A 2D slab of Se2Ta (at the lattice parameters of TaS2) was studied in LDA, where its total DOS at the Fermi energy equals 0.731 states/eV per atom.
tetragonal AlGaO3 (No. 140) was studied in SevenNet-0 (machine-learned potential) (remark: without LO-TO splitting), where its ω_max(Γ) equals 1188 cm-1.
orthorhombic MnN2Si (No. 33) (+3% shear, axes [100] and [001]) was studied in GGA-PBE, where its maximum local spin moment equals 3.627 Bohr magnetons, its E_strain equals 2.152 meV atom⁻¹ and its tangential stress equals 2.154 GPa.
cubic Co3Cu5 (No. 229) was studied in LDA, where its magnetic moment per atom equals 0.43 μ_B/atom.
Within MACE-MPA-0 (machine-learned potential), WMoC (Pnc2) is found to have a volume per atom of 12.6 Å3/atom.
tetragonal CaH6Li2Sr (No. 123) was studied in GGA-PBE, where its formation energy from the elements equals -0.48 eV per atom.
Within GGA-PBE, LaY4N5 (R-3m) (-1% biaxial strain in the (0001) plane) is found to have an E_strain of 3.202 meV atom⁻¹ and an average of the two in-plane principal stresses (tension taken as positive) of -3.365 GPa.
Within GGA-PBEsol, tetragonal PbSi6Sn (No. 111) is found to have a volume per atom of 24.0 Å3/atom.
Sr2AlTaO6 (C2/m) (-1.5% uniaxial strain along [010]) was studied in GGA-PBEsol, where its longest Ta–X distance (X = first-shell neighbor) equals 1.985 Å and its mean ε_trans equals 0.349 %.
hexagonal GeIrPd (No. 194) was studied in MACE-MPA-0 (machine-learned potential), where its formation energy from the elements equals -0.09 eV per atom.
orthorhombic Ge2LiNiO6 (No. 21) was studied in PBE+U, where its maximum local spin moment equals 2.140 Bohr magnetons.
tetragonal ordered Sn0.125Ge0.125Si0.75 (No. 111) was studied in PW91, where its volume per atom equals 22.5 Å3/atom.
WMo3S8 (P-6m2) (-1.6% biaxial strain in the (0001) plane) was studied in HSE06@PBE, where its computed bandgap equals 1.44 eV.
Within GGA-PBE, TaNbW2Si8 (Cmmm) (Cmmm order with 50% unlike pairs) (remark: doubtful: it includes the strain energy of another functional's geometry) is found to have a relative energy taking the Cmm2 atomic ordering with 50% unlike-species pairs as zero of 2.380 meV atom⁻¹.
Within MACE-MPA-0 (machine-learned potential), δ3-MoN (-3% uniaxial strain parallel to [0001]) is found to have a volume per atom of 9.9 Å3/atom. As measured, unstrained MoN (P63mc) has a volume of 10.01 Å³/atom (diffraction).
hexagonal HfV (No. 187) was studied in MACE-MPA-0 (machine-learned potential), where its volume per atom equals 18.0 Å3/atom.
delta-WN (P-6m2) was studied in GGA-PBEsol, where its volume per atom equals 10.1 Å3/atom. As measured, it has a volume of 10.23 Å³/atom (diffraction).
CaF2-type NiSi2 was studied in SevenNet-0 (machine-learned potential), where its lowest optical phonon frequency at Γ (imaginary shown as negative) equals 210.3 cm-1.
trigonal AsGaInP (No. 156) ((0001)-plane biaxial strain: -0.8%) was studied in r²SCAN, where its volume per atom equals 23.9 Å3/atom.
Within GGA-PBEsol, trigonal AsGaInSb (No. 156) (+4.5% shear, axes [0001] and [1-100]) is found to have an E_strain of 3.946 meV atom⁻¹ and a tangential stress of 0.995 GPa.
Within MACE-MPA-0 (machine-learned potential), cubic Ba2NbO6Ru (No. 225) is found to have a formation energy from the elements of -2.50 eV per atom.
Within GGA-PBE, tetragonal IrO6W (No. 123) ((100)-plane biaxial strain: +1%) is found to have an electronic DOS in a window of about ±0.2 eV centered on the Fermi energy of 0.414 states/eV per atom, an E_strain of 3.117 meV atom⁻¹ and an average of the two in-plane principal stresses (tension taken as positive) of 3.804 GPa.
Within PBE+D3(BJ), a sheet of ZnCl2 is found to have an electron affinity χ of 3.28 eV.
Within PW91, rhombohedral ordered SnS1.75Se0.25 (No. 160) (+3.6% equibiaxial strain in (0001), other strain components zero) is found to have an electron effective mass m* of 0.24 m_0.
Within GGA-PBEsol, monoclinic ordered SnS1.25Se0.75 (No. 8) ((001)-plane biaxial strain: -3%) is found to have a longest Sn–X distance (X = first-shell neighbor) of 2.690 Å and a strain perpendicular to the (001) plane of 1.307 %.
orthorhombic BaO6PbZr2 (No. 25) (-1.6% uniaxial strain parallel to [001]) was studied in GGA-PBEsol, where its computed minimum direct energy gap equals 3.510 eV.
Within GGA-PBEsol, akimotoite (MgSiO3) (R-3) is found to have a formation energy from the elements of -2.87 eV per atom. In experiments on MgSiO3 (R-3), the formation enthalpy is -1490 kJ/mol (ilmenite, 298 K).
Within PET-OMAD-S (machine-learned potential), orthorhombic N3NbTaZr (No. 44) is found to have a volume per atom of 10.9 Å3/atom.
L12-ordered CoPd3 (at p = 4 GPa) was studied in GGA-PBEsol, where its electronic DOS in a window of about ±0.2 eV centered on the Fermi energy equals 1.523 states/eV per atom, its ⟨vF⟩ equals 2.606 10⁵ m/s, its spin polarisation of the electronic states near the Fermi level equals -62.83 %, its maximum local spin moment equals 1.979 Bohr magnetons and its enthalpy relative to the P4/mmm phase equals -70.36 meV atom⁻¹. Experiment gives CoPd3 (alloy, Fm-3m) at ambient pressure an ordered moment of 2 μB (for Co, neutron diffuse scattering).
hexagonal AsCl2CsSr2 (No. 187) (+2.25% shear, axes [0001] and [1-100]) was studied in GGA-PBEsol, where its E_strain equals 0.607 meV atom⁻¹ and its tangential stress equals 0.259 GPa.
orthorhombic GeO6Si2 (No. 21) ((100)-plane biaxial strain: -2%) was studied in HSE06@PBE, where its computed minimum direct energy gap equals 6.550 eV.
Within GFN1-xTB (tight binding), orthorhombic ordered Si0.1Ge0.9 (No. 44) is found to have a volume per atom of 24.1 Å3/atom.